When a 2D sheet of Bi3SbO2S4 is calculated with GGA-PBEsol (remark: doubtful), the electron affinity is 3.6 eV.

When a (110) slab of chalcopyrite CuInSe2 (I-42d, #122) (4.2 Å slab) is calculated with GGA-PBEsol, the electron affinity is 4.1 eV. Experimentally, CuInSe2 (chalcopyrite, I-42d) has an electron affinity of 4.58 eV (300 K).

We ran GGA-PBEsol on a (100) slab of Zn5Se4Te (I-4m2, #119) (4.1 Å slab) and found that its electron affinity is 3.3 eV.

We ran HSE06@PBE on the (100) surface of GeSi3 (C2/m) (6.3 Å film, hydrogen-capped) and found that its electron affinity is 3.2 eV.

When a (001) slab of HT-clinoenstatite MgSiO3 (9.8 Å slab) is calculated with PBE+D3, the electron affinity is 3.4 eV.

When a (100) slab of In3P2Sb (I-4m2, #119) (6.5 Å slab) is calculated with GGA-PBE, the electron affinity is 4.5 eV.

When the (100) surface of TlSe-type TlInS2 (I4/mcm) (15.5 Å film) is calculated with r2SCAN meta-GGA, the electron affinity is 4.7 eV.

When a (11-20) slab of AlN (6.3 Å slab) is calculated with GGA-PBEsol, the electron affinity is 3.1 eV. Experiment gives AlN (P63mc) an electron affinity of 1.9 eV.

We ran r2SCAN+rVV10 on a 2D sheet of WMoSe4 (Pmmn, #59) (thickness of 2 layers) and found that its electron affinity is 4.0 eV.

When a (010) slab of YSc2AlN4 (C2/m, #12) (8.0 Å slab) is calculated with HSE06 hybrid DFT, the electron affinity is 2.1 eV.

We ran PW91 on a sheet of Cu2WP2Cl2 (remark: doubtful) and found that its electron affinity is 3.8 eV.

We ran GGA-PBEsol on the (0001) surface of lonsdaleite (C) (P63/mmc) (10.4 Å film, hydrogen-capped) and found that its electron affinity is 0.8 eV.

We ran r2SCAN meta-GGA on the (11-20) surface of Ga2PAs (P3m1) (7.9 Å film) and found that its electron affinity is 3.8 eV.

When a (110) slab of InP (10.4 Å slab) is calculated with HSE06@PBE, the electron affinity is 3.9 eV. As measured, it has an electron affinity of 4.4 eV ((110) face, derived from the photoelectric threshold).

When a 2D sheet of In2TeSe is calculated with GGA-PBE (remark: doubtful), the electron affinity is 4.2 eV.

We ran DFT-LDA on a (100) slab of Ge3Si (P-4m2, #115) (9.9 Å slab, dangling bonds saturated with H) and found that its electron affinity is 3.5 eV.

When a 2D sheet of SnBiInTe4 (R3m, #160) (1 ML) is calculated with optB86b-vdW (remark: doubtful), the electron affinity is 4.7 eV.

We ran HSE06@PBE on a sheet of γ-GaSe (R3m) (1 layer) and found that its electron affinity is 3.5 eV. In experiments on GaSe (phase not stated), the electron affinity is 3.35 eV.

We ran HSE06 hybrid DFT on a (11-20)-oriented film of CdSiP2 (thickness ≈ 8 Å, indices referred to the ordered cell, Sb substituted for the outermost P) and found that its electron affinity is 4.2 eV.

We ran revTPSS on a (001) slab of rutile MgF2 (4.6 Å slab) and found that its electron affinity is 1.7 eV.

We ran TPSS on a sheet of Ga3TeSe2 and found that its electron affinity is 3.7 eV.

We ran GGA-PBEsol on a (10-10) slab of ZnTe (P6422, #181) (6.2 Å slab) and found that its electron affinity is 3.8 eV. As measured, ZnTe (F-43m) has an electron affinity of 3.53 eV.

We ran GGA-PBE on the (11-20) surface of GaAl2PAs2 (P3m1) (7.9 Å film) and found that its electron affinity is 4.2 eV.

When a (010) slab of Mg3ZnCd2Te6 (Cm, #8) (20.4 Å slab) is calculated with r2SCAN meta-GGA, the electron affinity is 3.6 eV.